{"formula": "CrB-type niobium monoboride", "case": "+3% biaxial strain in the (010) plane", "xc": "r2SCAN", "R(589 nm) [%]": 52.46, "RI at 589 nm": 3.164, "extinction coefficient at 589 nm": 3.047, "RI at 193 nm": 2.015, "extinction coefficient at 193 nm": 2.214}
{"formula": "tetragonal Ba2Fe2O5 (dibarium ferrite)", "sg": "P4/mmm, no. 123", "case": "spins 90° spiral", "xc": "PBEsol", "avg. NN distance rNN [Å]": 2.105}
{"formula": "orthorhombic BaPb4Se5", "sg": "Immm, no. 71", "xc": "HSE06", "computed minimum vertical band gap [eV]": 1.536}
{"formula": "tetragonal CaTiIrAl", "sg": "P4/nmm, no. 129", "case": "-0.5% biaxial strain in the (110) plane", "xc": "HSE06", "computed energy gap [eV]": 0.00}
{"formula": "cubic SiO2 (silicon(IV) oxide)", "sg": "Ia-3d, no. 230", "case": "-1.5% biaxial strain in the (111) plane", "experiment": "unstrained SiO2 (P42/mnm): optical gap 8.75 eV (single crystal, 290 K, optical absorption threshold)", "xc": "HSE06", "computed minimum vertical band gap [eV]": 7.436}
{"formula": "KNbN2", "sg": "Fd-3m", "xc": "HSE06", "theoretical density [g cm⁻³]": 3.114, "avg. NN distance rNN [Å]": 2.342, "unit cell dimension a [Å]": 8.805, "mean bond length between the Nb site and its 4 nearest neighbours [Å]": 1.906}
{"formula": "CeRuSbO", "sg": "P4/nmm", "case": "on the lattice of CeRuAsO", "xc": "r2SCAN+SOC", "DOS near EF (about ±0.2 eV) [states/eV per atom]": 0.781, "maximum local spin moment [μ_B]": 0.590, "maximum absolute site-resolved orbital moment m_orb [μ_B]": 0.264}
{"formula": "CrMn2Pt", "sg": "Fm-3m", "xc": "MS-PBEl", "remark": "doubtful", "DOS near EF (about ±0.2 eV) [states/eV per atom]": 0.681, "⟨vF⟩ [10⁵ m/s]": 4.359, "spin polarization around the Fermi energy [%]": -15.99, "maximum local spin moment [μ_B]": 3.914}
{"formula": "V4InAlC2", "sg": "P-6m2", "xc": "PBEsol", "average volume per atom [Å³ per atom]": 12.4}
{"formula": "cubic Zn4P6N12S", "sg": "I-43m, no. 217", "case": "-3% uniaxial strain along [111]", "xc": "PET-OMAD-S+D3(BJ) (machine-learned potential)", "strain energy [meV per atom]": 7.795, "uniaxial stress (+ tensile, − compressive) [GPa]": -6.893}
{"formula": "orthorhombic InB3AsPSb2", "sg": "I212121, no. 24", "xc": "MACE-MPA-0 (machine-learned potential)", "Debye temperature derived from elastic moduli [K]": 315.6}
{"formula": "A15 V3Co", "case": "+2% biaxial strain in the (110) plane, other dimensions held", "xc": "HISS", "computed energy gap [eV]": 0.00}
{"formula": "HgI", "sg": "I4/mmm", "case": "at 0.5 GPa", "xc": "DD-RSH-CAM", "computed minimum vertical band gap [eV]": 2.690}
{"formula": "FeInO4", "sg": "I41md", "case": "on the lattice of FeAlO4", "xc": "r2SCAN", "magnetic moment per atom [μ_B/atom]": 0.00}
{"formula": "cubic Kr (krypton)", "sg": "Fm-3m, no. 225", "experiment": "Kr (solid, Fm-3m): electron mass 0.5 m_e (from Wannier series of methyl iodide impurity, impurity absorption spectra)", "xc": "rVV10", "electron band mass [m_0]": 0.42}
{"formula": "monoclinic LuTaSe4", "sg": "P2/c, no. 13", "xc": "PBEsol", "average volume per atom [Å³ per atom]": 23.7}
{"formula": "rhombohedral RaMoF6", "sg": "R-3m, no. 166", "case": "+2% biaxial strain in the (11-20) plane, other dimensions held", "xc": "r2SCAN", "remark": "doubtful: the cells may be in different spin or electronic states, so their differences needn't come from the stated change", "strain energy [meV per atom]": -14.87}
{"formula": "Rh2O3(II)-type diiron trioxide", "sg": "Pbcn, no. 60", "case": "-2.25% biaxial strain in the (100) plane", "experiment": "unstrained Fe2O3 (γ, defect spinel, Fd-3m): saturation moment per atom 0.5 μB", "xc": "vdW-DF2", "magnetic moment per atom [μ_B/atom]": 1.50}
{"formula": "trigonal TaNbS4", "sg": "P-3m1, no. 164", "case": "+2% biaxial strain in the (0001) plane, other dimensions held", "xc": "HSE06+D3(BJ)", "computed energy gap [eV]": 0.00}
{"formula": "LaTaO4", "sg": "Cmc21", "xc": "HSE06", "remark": "doubtful: it includes the strain energy of another functional's geometry", "energy relative to the Pbca phase [meV per atom]": -11.03}
{"formula": "cubic LiCu3ZrTe4", "sg": "P-43m, no. 215", "xc": "HSE06", "computed energy gap [eV]": 2.17}
{"formula": "tetragonal Nb4Ag", "sg": "I4/m, no. 87", "case": "on the lattice of Mo4Ag", "xc": "r2SCAN", "c33 [GPa]": 341.4, "c44 [GPa]": 77.06, "ν_VRH": 0.374, "longitudinal wave velocity of the polycrystalline aggregate [km s⁻¹]": 5.890, "S-wave velocity of the polycrystalline material [km s⁻¹]": 2.641, "Debye temperature derived from elastic moduli [K]": 352.1}
{"formula": "orthorhombic BeCu2PbSe4", "sg": "Aem2, no. 39", "xc": "r2SCAN", "average volume per atom [Å³ per atom]": 22.4}
{"formula": "rhombohedral Sc2In2AlN5", "sg": "R-3m, no. 166", "case": "R-3m order with 25% unlike pairs", "xc": "MACE-MPA-0 (machine-learned potential)", "Debye temperature derived from elastic moduli [K]": 611.8}